ordered Zn0.5Hg0.5Te (space group R3m), (0001) plane strained biaxially by +2% / PBE / lattice constant a: 4.615 Å / lattice constant c: 21.95 Å / density: 6.413 g/cm³ / mean distance to the nearest neighbour: 2.740 Å / shortest distance from Te to its first shell of neighbours: 2.667 Å / longest distance from Te to its first shell of neighbours: 2.859 Å
Ga2Cd3O6 (space group R3m) / PBEsol / lattice constant a: 3.331 Å / lattice constant c: 45.44 Å / density: 6.534 g/cm³ / mean distance to the nearest neighbour: 2.067 Å / shortest distance from O to its first shell of neighbours: 1.923 Å / longest distance from O to its first shell of neighbours: 2.207 Å
NiCoFe2B2 (space group Pma2), (001) plane strained biaxially by +1% / PBEsol / lattice constant a: 4.232 Å / lattice constant b: 4.993 Å / lattice constant c: 4.903 Å / density: 8.043 g/cm³ / mean distance to the nearest neighbour: 2.115 Å / shortest distance from Ni to its first shell of neighbours: 2.130 Å
FeScGe (space group P-62m), spin-paired calculation / PBE / lattice constant a: 6.728 Å / lattice constant c: 3.519 Å / density: 6.264 g/cm³ / mean distance to the nearest neighbour: 2.549 Å [experiment: FeScGe (P-62m): a = 6.547 Å]
VTiHf2O8 (space group Cm) / PBEsol / lattice constant a: 12.59 Å / lattice constant b: 3.849 Å / lattice constant c: 6.711 Å / density: 6.228 g/cm³ / mean distance to the nearest neighbour: 1.884 Å / β of the conventional cell: 106.8 °
HfZrO4 (space group P-4m2), +0.8% biaxial strain in the (001) plane / PBEsol / lattice constant a: 3.598 Å / lattice constant c: 5.138 Å / density: 8.333 g/cm³ / mean distance to the nearest neighbour: 2.075 Å / shortest distance from Zr to its first shell of neighbours: 2.080 Å / longest distance from Zr to its first shell of neighbours: 2.080 Å
AlNa3CSe (space group Ima2), (001) plane strained biaxially by +2% / PBEsol / lattice constant a: 5.847 Å / lattice constant b: 12.93 Å / lattice constant c: 6.479 Å / density: 2.534 g/cm³ / mean distance to the nearest neighbour: 2.437 Å / shortest distance from Se to its first shell of neighbours: 2.716 Å
ordered In0.75Ga0.25P (space group P-4m2), (001) plane strained biaxially by -0.8% / PBE / lattice constant a: 4.095 Å / lattice constant c: 11.82 Å / density: 4.509 g/cm³ / mean distance to the nearest neighbour: 2.508 Å / shortest distance from P to its first shell of neighbours: 2.428 Å / longest distance from P to its first shell of neighbours: 2.563 Å
Ta2WMoC4 (space group Amm2), +1.5% biaxial strain in the (010) plane / r2SCAN / lattice constant a: 3.016 Å / lattice constant b: 5.674 Å / lattice constant c: 10.47 Å / density: 12.78 g/cm³ / mean distance to the nearest neighbour: 2.212 Å / shortest distance from C to its first shell of neighbours: 2.199 Å
tetragonal BiOCl (space group P4/nmm), +2% uniaxial strain along [001] / PBE+D3(BJ) / lattice constant a: 3.894 Å / lattice constant c: 7.475 Å / density: 7.629 g/cm³ / mean distance to the nearest neighbour: 2.575 Å / shortest distance from O to its first shell of neighbours: 2.330 Å / longest distance from O to its first shell of neighbours: 2.330 Å [experiment: unstrained BiOCl (PbFCl type, P4/nmm): a = 3.891, c = 7.369 Å (299 K); unstrained BiOCl (bismoclite, P4/nmm): density 7.72 g/cm³]
MgInAlO4 (space group R3m), -1% uniaxial strain along [1-100] / PBEsol / lattice constant a: 3.263 Å / lattice constant c: 25.23 Å / density: 4.892 g/cm³ / mean distance to the nearest neighbour: 1.941 Å / shortest distance from O to its first shell of neighbours: 1.861 Å / longest distance from O to its first shell of neighbours: 2.180 Å
Sn2S3Se (space group P3m1) / PBE+D3(BJ) / lattice constant a: 3.708 Å / lattice constant c: 11.78 Å / density: 4.882 g/cm³ / mean distance to the nearest neighbour: 2.612 Å / shortest distance from S to its first shell of neighbours: 2.591 Å / longest distance from S to its first shell of neighbours: 2.600 Å